DFT results

Task: estimate the HSE06 hybrid DFT result for TiCu₂Si (P4/mmm, tetragonal) (remark: doubtful: it relaxed to a cell whose proportions differ from the given one's by over 8%).
Answer: ΘD (elastic) 428.8 K

Task: estimate the r2SCAN meta-GGA result for ScNbRu4 (F-43m) (on the lattice of ScNbCo4).
Answer: lowest zone-center optical phonon frequency (negative if imaginary) -96.14 1/cm

Task: estimate the DFT-LDA result for AgCu₂SbS₄ (I4̄2m, tetragonal) (remark: without LO-TO splitting).
Answer: highest optical phonon frequency at Γ 317 1/cm

Q: What does GGA-PBEsol give for ScPd₂Cu (I4/mmm, tetragonal)?
A: The E_form is -0.69 eV per atom.

Q: What does HSE06 hybrid DFT give for ZrWN (Imma, orthorhombic)?
A: The E_form is -0.66 eV per atom.

Task: estimate the GGA-PBEsol result for ZrF4 (Fddd) (on the lattice of PtF4).
Answer: mean nearest-neighbor separation 2.085 Å and ⟨dNN⟩ (Zr site, 6-fold coordination) 2.127 Å

Q: What does SCAN give for Ba2AlTaO6 (P4/mmm)?
A: The computed min. direct gap is 1.641 eV.

Task: estimate the MACE-MPA-0 (machine-learned potential) result for lithiowodginite (LiTa₃O₈).
Answer: cell volume per atom 11.9 Å3/atom
Experiment gives it a volume of 11.41 Å³/atom (diffraction).

Q: What does CHGNet 0.3.0 (machine-learned potential) give for Ti3In (I4/mmm)?
A: The cell volume per atom is 18.2 Å3/atom.

Q: What does PET-OMAD-S+D3(BJ) (machine-learned potential) give for YNbO4 (C2/m)?
A: The cell volume per atom is 14.9 Å3/atom.
Measurements on YNbO4 (C2/c) find a volume of 12.22 Å³/atom (diffraction).

Task: estimate the SCAN result for Hf₂Ni₂AlSb (I4̄2d, tetragonal).
Answer: computed band gap 0.58 eV

Task: estimate the r2SCAN meta-GGA result for wurtzite AlN.
Answer: cell parameter a 3.105 Å, c-axis lattice parameter 4.975 Å, ρ_calc 3.277 g/cm^3, mean nearest-neighbor separation 1.887 Å, shortest Al nearest-neighbour distance 1.887 Å and maximum distance from Al to its first-shell neighbors 1.899 Å
When it is measured, a = 3.112 Å (wurtzite) and the density is 3.26 g/cm³ (wurtzite, 300 K).

Q: What does HSE06 hybrid DFT give for Ba₂BiNbO₆ (C2/m, monoclinic)?
A: The computed band gap is 3.11 eV.
Experimentally, Ba2BiNbO6 (double perovskite, R-3) has a band gap of 2.8 eV (film, 300 K, UV-vis-NIR absorption).

Task: estimate the r2SCAN meta-GGA result for InAlWO₆ (P3̄1c, trigonal) ((0001) plane strained biaxially by +3%) (remark: without LO-TO splitting).
Answer: highest optical phonon frequency at Γ 798 1/cm

Task: estimate the TASK result for Li₂SrCaSb₂ (P3̄m1, trigonal).
Answer: directionally averaged hole effective mass (harmonic mean) 0.262 m_0

Task: estimate the HISS result for Sc2PdZn (Immm).
Answer: computed band gap 0.00 eV

Task: estimate the DFT-LDA result for LiSrP (R3̄m, rhombohedral).
Answer: computed band gap 1.23 eV

Q: What does PET-OMAD-S (machine-learned potential) give for Pt2AuCu5 (I4/mmm) (remark: without LO-TO splitting)?
A: The highest optical phonon frequency at Γ is 240 1/cm.

Task: estimate the GGA-PBEsol result for La₂Ru₃Pt (R3̄m, rhombohedral).
Answer: C33 236.1 GPa, C44 52.04 GPa, Hill-averaged Poisson ratio 0.390, polycrystalline P-wave velocity 4.311 km s⁻¹, aggregate shear-wave velocity VS 1.830 km s⁻¹ and ΘD (elastic) 232.8 K

Q: What does GGA-PBEsol give for AgAuSe (P2₁/m, monoclinic)?
A: The frequency of the highest optical mode at Γ in the computed cell is 231.4 1/cm.

Task: estimate the AM05 result for Ga4P3Sb (R3m) (remark: doubtful: it includes the strain energy of another functional's geometry).
Answer: E_form -0.28 eV per atom

Q: What does GGA-PBEsol give for TaTi2Ru3 (P4/mmm)?
A: The lowest zone-center optical phonon frequency (negative if imaginary) is 94.69 1/cm.

Q: What does r²SCAN+rVV10 give for Sn₂PtS₃Se₃ (P3m1, trigonal) (remark: doubtful: it includes the strain energy of another functional's geometry)?
A: The E_form is -0.48 eV per atom.

Task: estimate the HSE06 hybrid DFT result for YTiS (P4/nmm, tetragonal).
Answer: lowest zone-center optical phonon frequency (negative if imaginary) 93.02 1/cm